First-principles data

revTPSS predicts that a niobium-on-titanium substitution in C54 TiSi2 in Fddd (12.5% Nb doping) has a DOS within ~0.4 eV of E_F of 0.315 states/eV per atom.

r²SCAN predicts that the (010) surface of CrB4 in Pnnm (5.4 Å film) has a work function of 5.87 eV.

PBEsol predicts that a (110) slab of B2 CoFe in Pm-3m (film thickness 7.9 Å) has a DOS within ~0.2 eV of E_F of 0.681 states/eV per atom, a near-E_F spin polarization of -55.33 % and a maximum local spin moment of 2.835 μ_B.

PET-OMAD-S (machine-learned potential) gives Mg2Zn2Cd2SSe5 in P3m1 a modulus of rigidity (Hill average) of 16.68 GPa, a Hill-averaged Young's modulus of 45.34 GPa, a second-order elastic constant C11 of 75.37 GPa, a second-order elastic constant C12 of 43.88 GPa, a second-order elastic constant C13 of 37.63 GPa and a second-order elastic constant C33 of 94.75 GPa.

optB86b-vdW gives Y2STe2 in Amm2 an atomic volume of 33.4 Å^3/atom.

r2SCAN+SOC predicts that a (0001)-cut slab of ThCd3 (≈10 Å thick, Cd → Ag substitution at the outermost Cd sites) has a work function of 3.67 eV.

r²SCAN predicts that a neutral Sn interstitial in SnSi3 in R-3m (32-atom cell) has a displacement d_max of the most displaced host atom of 2.317 Å.

PBE predicts that a (110) slab of Li4C2PN3 in Amm2 (film thickness 4.0 Å) (remark: doubtful: it includes the strain energy of another functional's geometry) has a surface energy of 0.11 J/m2.

TPSS predicts that a (110) slab of InSb (film thickness 9.4 Å) has an IP of 4.57 eV. Experiment gives it an ionisation energy of 4.77 eV (single crystal, (110) face, photoelectric threshold).

PBE gives a (001) slab of rutile TiO2 in P4_2/mnm (film thickness 4.5 Å) an EA of 4.04 eV. In the lab, TiO2 (rutile, P42/mnm) shows an electron affinity of 4 eV (single crystal, vacuum-reduced n-type, derived using Au work function 4.9 eV, Au Schottky barrier height).

r²SCAN predicts that a (10-10) slab of Ga6AsP2Sb3 in P31m (film thickness 12.5 Å) has an IP of 4.84 eV.

PBE gives LuGaO3 in R3c a second-order elastic constant C44 of 58.52 GPa, a highest Γ-point phonon frequency of the simulation cell of 610.0 cm^-1, a Poisson's ratio (Hill) of 0.299, a longitudinal sound velocity v_l (polycrystalline) of 5.172 km s⁻¹, a transverse elastic wave velocity in the polycrystal of 2.770 km s⁻¹ and a θ_D from elastic constants of 405.4 K.

WC predicts that a neutral Si vacancy (site 2 of 3) in Ge3Si3N8 in Pm (42-atom cell) has a cell spin magnetic moment of 4 μ_B and a maximum local spin moment of 0.885 μ_B.

optB88-vdW predicts that a mercury-on-gallium substitution in InGaSe2 in R3m (substituted fraction x = 1/7) (remark: doubtful: it includes the strain energy of another functional's geometry) has an energy of substitution of 0.75 eV.

PBEsol gives Zr6FeTeS in P-6 an atomic volume of 19.1 Å^3/atom.

PBEsol predicts that a neutral potassium-site vacancy in KMnO2 in Pnma (32-site supercell) has an avg. 1NN radial relaxation around the defect (+ outward, − inward) of 0.197 Å and a displacement d_max of the most displaced host atom of 1.442 Å.

r²SCAN predicts that YLuCl6 in P-6 has a cell length a of 7.870 Å and a unit cell dimension c of 3.737 Å.

PBE gives Ga4Sb3P in P-43m a DOS within ~0.4 eV of E_F of 0.033 states/eV per atom.

PBE predicts that rock-salt PbSe in Fm-3m has an atomic volume of 30.0 Å^3/atom. In the lab, PbSe (Fm-3m) shows a volume of 28.67 Å³/atom (298 K, diffraction).

rev-vdW-DF2 gives a free-standing 2D crystal of InS in P-6m2 (3 ML) a cleavage energy of 0.26 J/m2.

LDA predicts that HgZnTe2 in R3m has a formation energy of -0.24 eV per atom.

PBEsol gives a (110) slab of TiNbC2 in P4/mmm (film thickness 8.8 Å) a work function of 3.92 eV.

PW91 predicts that the (11-20) surface of ScAlO3 in R3c (10.1 Å film) has an EA of 2.77 eV.

PBE gives Ti2SiGe in Pmmm a DOS within ~0.4 eV of E_F of 0.631 states/eV per atom.

WC predicts that bcc Fe has a magnetization M of 2.07 μB/atom. In experiments on it, the saturation moment per atom is 2.22 μB (ground state).

PBE predicts that V2WGe6 in C222 has a cell length a of 4.852 Å, a b of 8.397 Å, a unit cell dimension c of 6.649 Å, a density of 8.845 g/cm^3, an average nearest-neighbor distance of 2.606 Å and a shortest nearest-neighbor distance of 2.593 Å.

PBE gives the (11-20) surface of MgSnAs2 in R3m (4.3 Å film) an EA of 4.14 eV.

r²SCAN predicts that the (11-20) surface of In2NSb in R3m (3.9 Å film) (remark: doubtful: it includes the strain energy of another functional's geometry) has a surface energy of 0.18 J/m2.

LDA predicts that a (110) slab of WNi in P4/mmm (film thickness 11.3 Å) has a calculated electronic band gap of 0.00 eV.

PBE+D3(BJ) predicts that a free-standing 2D crystal of Pt2SSe3 in C2/m (2 ML) has an average nearest-neighbor distance of 2.464 Å, a thickness d from the bottommost to the topmost atom of 17.25 Å and an average layer spacing d_avg of 9.743 Å.

PBEsol predicts that a (010) slab of YSc2In2N5 in Immm (film thickness 7.0 Å) has an EA of 3.22 eV.

HSE06@PBE predicts that a (111) slab of Si (12.6 Å thick hydrogen-passivated film) has an IP of 5.11 eV.